Simulation summary

At the PET-OMAD-S (machine-learned potential) level, Ag₂ZnGeS₂Te₂ in Fmm2, No. 42 shows a formation energy of -0.20 eV/atom.

At the HSE06 level, RbCa₂O₆At in R-3, No. 148 (remark: doubtful) shows a hole mass (harmonic mean over directions) of 3.080 m_e.

At the GGA-PBEsol level, cubic ZnTe shows a birefringence (extraordinary less ordinary index) of 0.000.

At the r²SCAN level, Na₂TiSe₃ in Imm2, No. 44 shows a mean electron effective mass of 2.05 m_e.

At the mBJ level, CaB2SiO6 in R-3 (+2% biaxial strain in the (11-20) plane, other dimensions held) shows a computed band gap of 7.94 eV.

According to r²SCAN, ScInO3 in Pna21 has a static dielectric constant of 17.8.

At the M08-HX level, ScAlN₂ in P4/nmm, No. 129 shows a computed band gap of 3.98 eV.

According to PBEsol+DMFT, HfZrRuN₃ in P3m1, No. 156 has a largest lasting moment of a d shell in the paramagnet of 0.039 μB, a largest instantaneous moment of a d shell of 1.293 μB and a mass enhancement of the quasiparticles of 1.022.

At the r²SCAN level, LaAuO₂ in R-3m, No. 166 (at 12 GPa) shows a volume of 17.7 Å³/atom.

At the SevenNet-0+D3(BJ) (machine-learned potential) level, CsRbAgSb in P2₁/m, No. 11 (remark: doubtful: it relaxed to a cell whose proportions differ from the given one's by over 8%; without LO-TO splitting) shows a highest zone-center phonon frequency of 186 cm-1.

According to r²SCAN, V₂Pd₅Rh in I4/mmm, No. 139 (remark: doubtful) has a volume of 14.4 Å³/atom.

At the LDA level, LaYAgMg in P4mm, No. 99 shows a density of states within about 0.2 eV of the Fermi level of 1.055 states/eV per atom and a mean Fermi velocity of 2.476 10⁵ m/s.

According to CAM-B3LYP, 2H beta-GaSe (-1.5% uniaxial strain along [1-100]) has a computed band gap of 4.46 eV. Experimentally, unstrained GaSe (P63/mmc) has a band gap of 2.0 eV.

According to SCAN+rVV10, Ti2MoAl in P42/mmc has a computed band gap of 0.00 eV.

According to r²SCAN, RbCdYBr₅Cl in P1, No. 1 (+2% uniaxial strain along [001], other dimensions held) (remark: without LO-TO splitting) has a highest zone-center phonon frequency of 246 cm-1.

At the HISS level, La₂FeAlO₆ in I4/m, No. 87 (remark: not the ground state; doubtful) shows a mean electron effective mass of 2.14 m_e.

According to optB88-vdW, GaNbO₄ in Pnc2, No. 30 (remark: doubtful: it includes the strain energy of another functional's geometry) has a formation energy of -2.60 eV/atom.

At the r2SCAN+rVV10 level, Ca3As2P in P-62m shows a formation energy of -1.29 eV/atom.

According to MACE-MPA-0+D3(BJ) (machine-learned potential), BaZnSbH in P3m1 has a volume of 22.6 Å³/atom.

At the r2SCAN+SOC level, K2AgF3 in Immm (remark: doubtful) shows a hole mass (harmonic mean over directions) of 2.328 m_e.

At the PET-MAD-S 1.6 (machine-learned potential) level, CdTlPSe in R3m, No. 160 shows a shear modulus (Hill average) of 18.53 GPa, a Young's modulus (Hill average) of 49.61 GPa, an elastic constant C11 of 84.08 GPa, an elastic constant C12 of 37.36 GPa, an elastic constant C13 of 31.85 GPa and an elastic constant C33 of 89.91 GPa.

According to HSE06, Al4PAsSb2 in P-4m2 has a mean electron effective mass of 0.21 m_e.

At the r2SCAN+D3(BJ) level, Sr₄AgAs in P2/m, No. 10 (on the lattice of Ba4AgAs) (remark: without LO-TO splitting) shows a highest zone-center phonon frequency of 133 cm-1.

According to r2SCAN+D3(BJ)-ATM, BaMg₂P₂O₈ in R-3, No. 148 has a computed band gap of 6.48 eV.

At the r²SCAN level, Ga5N3As2 in R3m (on the lattice of Ga5N3P2) (remark: without LO-TO splitting) shows a highest zone-center phonon frequency of 679 cm-1.

At the LDA level, MgLaNi₂P₂ in P-3m1, No. 164 shows a density of states within about 0.2 eV of the Fermi level of 0.461 states/eV per atom.

According to r²SCAN, SrMg₂In₂ in I4/mmm, No. 139 has a formation energy of -0.25 eV/atom.

According to GGA-PBEsol, BaCa2O3 in Immm (remark: without LO-TO splitting) has a highest zone-center phonon frequency of 481 cm-1.

According to GGA-PBEsol, BaNiLiGa in R3m, No. 160 has a density of states within about 0.2 eV of the Fermi level of 0.794 states/eV per atom, a mean Fermi velocity of 2.891 10⁵ m/s, a shear modulus (Hill average) of 13.84 GPa, a Young's modulus (Hill average) of 37.35 GPa, an elastic constant C11 of 80.54 GPa and an elastic constant C12 of 45.11 GPa.

At the vdW-DF3-opt2 level, LiSb3O4Cl2 in Amm2 (+3% biaxial strain in the (100) plane, other dimensions held) shows an energy relative to the unstrained cell of 11.64 meV/atom and a mean in-plane stress, positive in tension of 3.584 GPa.

At the SCAN+rVV10 level, HgInPTe in R3m shows a computed band gap of 0.00 eV.

At the MACE-MPA-0 (machine-learned potential) level, Ba3SrHf2Se8 in C2 shows a bulk modulus of 26 GPa.